First-principles data

formula  space group  case  theory  remark  result  experiment
Ni3(AsO4)2  Cmce  at 600 K  r²SCAN+U  -  κL along a 7.1 W m-1 K-1; b-axis lattice thermal conductivity 6.2 W m-1 K-1; lattice thermal conductivity along the c axis 7.8 W m-1 K-1  -
CrP2O8  C2/c  at 600 K  r2SCAN  -  lattice thermal conductivity 3.1 W m-1 K-1; κL (isotopically pure) 3.1 W m-1 K-1; phonon thermal conductivity κph in grains of size 100 nm 2.8 W m-1 K-1; phonon thermal diffusivity Dph 1.1 mm²/s; volumetric specific heat at constant volume 2.77 MJ/(m³ K); heat-capacity-weighted anharmonic phonon linewidth as a percentage of frequency 3.6  -
SrMn₂AsP  I4mm, #107  at T = 600 K  r2SCAN  -  κL along a 2.1 W m-1 K-1; b-axis lattice thermal conductivity 2.1 W m-1 K-1; lattice thermal conductivity along the c axis 0.91 W m-1 K-1  -
zinc manganese tungsten oxide ZnMnWO₆  P4₂nm, #102  at T = 300 K  r²SCAN+U  -  κL along a 7.7 W m-1 K-1; b-axis lattice thermal conductivity 7.7 W m-1 K-1; lattice thermal conductivity along the c axis 6.2 W m-1 K-1  -
rubidium palladium telluride Rb₂PdTe₂  Immm, #71  at T = 300 K  r²SCAN+rVV10  -  κL along a 2.9 W m-1 K-1; b-axis lattice thermal conductivity 1.2 W m-1 K-1; lattice thermal conductivity along the c axis 1.1 W m-1 K-1  -
theta-tantalum nitride  -  at T = 600 K  r2SCAN  metallic, and in good metals electrons carry most of the heat; the lattice part leaves out scattering by electrons, so may be too high  κL along a 320 W m-1 K-1; b-axis lattice thermal conductivity 320 W m-1 K-1; lattice thermal conductivity along the c axis 270 W m-1 K-1  -
LiAl(PO₄)(OH)  P-1, #2  at T = 600 K  r2SCAN  -  lattice thermal conductivity 4.9 W m-1 K-1; κL (isotopically pure) 4.9 W m-1 K-1; phonon thermal conductivity κph in grains of size 100 nm 4.2 W m-1 K-1; phonon thermal diffusivity Dph 1.3 mm²/s; volumetric specific heat at constant volume 3.79 MJ/(m³ K); heat-capacity-weighted anharmonic phonon linewidth as a percentage of frequency 5.6  -
Y3O2(SeO3)2Cl  Pnma  at 600 K  r2SCAN  -  lattice thermal conductivity 1.1 W m-1 K-1; κL (isotopically pure) 1.1 W m-1 K-1; phonon thermal conductivity κph in grains of size 100 nm 1.1 W m-1 K-1; phonon thermal diffusivity Dph 0.47 mm²/s; volumetric specific heat at constant volume 2.43 MJ/(m³ K); heat-capacity-weighted anharmonic phonon linewidth as a percentage of frequency 5.2  -
cesium barium vanadium sulfide CsBaVS₄  Pnma, #62  at T = 300 K  r²SCAN+rVV10  -  lattice thermal conductivity 0.57 W m-1 K-1; κL (isotopically pure) 0.57 W m-1 K-1; phonon thermal conductivity κph in grains of size 100 nm 0.50 W m-1 K-1; phonon thermal diffusivity Dph 0.44 mm²/s; volumetric specific heat at constant volume 1.30 MJ/(m³ K); heat-capacity-weighted anharmonic phonon linewidth as a percentage of frequency 4.0  -
GdVO₄ (gadolinium vanadate)  P4/nbm, #125  at T = 300 K  r2SCAN  -  κL along a 6.1 W m-1 K-1; b-axis lattice thermal conductivity 6.1 W m-1 K-1; lattice thermal conductivity along the c axis 7.6 W m-1 K-1  GdVO4 (I41/amd): thermal conductivity = 8.5 W/(m K) (in the basal plane, 295 K, quasi-one-dimensional flash method), thermal conductivity = 9.5 W/(m K) (single crystal, along c, undoped, approximate literature average)
Na₂Ho₂B₂TeO₁₀  P2₁/c, #14  at T = 300 K  r2SCAN  -  κL along a 2.7 W m-1 K-1; b-axis lattice thermal conductivity 3.6 W m-1 K-1; lattice thermal conductivity along the c axis 4.2 W m-1 K-1  -
strontium magnesium germanide Sr₃MgGe₂  Ibam, #72  at T = 600 K  r2SCAN  -  κL along a 0.91 W m-1 K-1; b-axis lattice thermal conductivity 0.86 W m-1 K-1; lattice thermal conductivity along the c axis 0.86 W m-1 K-1  -